First-principles data

## KLiS in P4/nmm, no. 129
PET-OMAD-S (machine-learned potential) results
atomic volume: 21.0 Å³/atom

## Ta$_{3}$Au in Fm$\bar{3}$m, no. 225
EAM (force field) results
atomic volume: 18.7 Å³/atom
experiment: Ta3Au (Pm-3n): volume 17.78 Å³/atom (diffraction)

## Sn$_{2}$GeSi in P$\bar{4}$m2, no. 115, ε$_{biax}$ = +3.6% in the (001) plane
DFT (r2SCAN) results
atomic volume: 29.1 Å³/atom

## LiI in Fm$\bar{3}$m, no. 225, ε$_{biax}$ = -1.5% in the (001) plane
DFT (PBEsol) results
atomic volume: 25.2 Å³/atom
experiment: unstrained LiI (Fm-3m): volume 27.00 Å³/atom (diffraction)